Computed values

Formula  Space group  System  Theory  Result  measured
rock-salt lithium chloride  -  -  PBEsol  Poisson's ratio (Voigt–Reuss–Hill average) 0.223; longitudinal acoustic velocity (polycrystalline average) 5.568 km s⁻¹; v_t (polycrystal) 3.323 km s⁻¹; θ_D from the mean sound velocity 432.8 K  Poisson's ratio 0.245 (298 K), longitudinal speed of sound 5.273 km/s (rock salt, 295 K, Hill average of measured single-crystal constants, ultrasonic pulse), transverse speed of sound 3.052 km/s (rock salt, 295 K, Hill average of single-crystal constants, ultrasonic pulse), Debye temperature 422 K
HAlO2  Pmn21  -1.5% biaxial strain in the (001) plane  HSE06  computed min. direct gap 8.312 eV  -
Zr4Al2CN  P-3m1  -  PET-MAD-S 1.6 (machine-learned potential)  single-crystal elastic constant C44 101.9 GPa; Poisson's ratio (Voigt–Reuss–Hill average) 0.190; longitudinal acoustic velocity (polycrystalline average) 6.813 km s⁻¹; v_t (polycrystal) 4.217 km s⁻¹; θ_D from the mean sound velocity 539.7 K  -
ZB indium phosphide  -  +2% uniaxial strain along [111]  LAK  volume 27.0 Å^3/atom  unstrained InP (F-43m): volume 25.03 Å³/atom (diffraction)
Cs3RbBr4  Pm-3m  -  LDA  E_form -2.21 eV/atom  -
rock-salt scandium arsenide  -  at 4 GPa  PBEsol  volume 19.0 Å^3/atom  ScAs (Fm-3m) at ambient pressure: volume 20.39 Å³/atom (diffraction)
2H-SiC  P63mc  +3% biaxial strain in the (0001) plane  PBEsol  modulus of rigidity (Hill average) 173.9 GPa; aggregate Young's modulus Y (VRH) 393.4 GPa; single-crystal elastic constant C11 422.8 GPa; single-crystal elastic constant C12 60.04 GPa; single-crystal elastic constant C13 36.38 GPa  SiC (α, P63mc): Young's modulus 420 GPa (ceramic, pressureless sintered, about 96-99% dense, with sintering additives); unstrained SiC (α, P63mc): shear modulus 177 GPa (ceramic, sintered)
niobium tin carbide MAX phase  -  -  r2SCAN  density of states within about 0.2 eV of the Fermi energy 0.401 states/eV per atom  -
Ti2TaC3  P-3m1  -  optB86b-vdW  computed electronic band gap 0.00 eV  -
KF  Fm-3m  +3% biaxial strain in the (001) plane  PW91  volume 20.7 Å^3/atom  unstrained KF (Fm-3m): volume 19.11 Å³/atom (diffraction)
C15 CaPd2  Fd-3m  -  PBEsol  E_form -0.68 eV/atom  -
CaNi2P2  I4/mmm  -  PBEsol  calculated density 5.278 g/cm³; average nearest-neighbor distance 2.397 Å; length of lattice vector a 3.862 Å; c 9.258 Å; average Ca-site bond length (16 nearest neighbors) 2.988 Å  a = 3.916, c = 9.363 Å
beryllium sulfate  I-4  +1% biaxial strain in the (001) plane  HSE06@PBE  computed min. direct gap 9.149 eV  -
lithium calcium germanate  I-42m  +3% biaxial strain in the (001) plane  PBE  computed min. direct gap 4.050 eV  -
ordered Ge0.5Si0.5C  P-6m2  +2.25% shear strain between [11-20] and [0001]  PBE+D3  energy difference ΔE with respect to the unstrained lattice 0.127 meV/atom; stress in shear 0.115 GPa  -
wurtzite InN  P63mc  +3.6% uniaxial strain along [11-20]  PBEsol  mean lateral strain ε_lat -1.187 %  -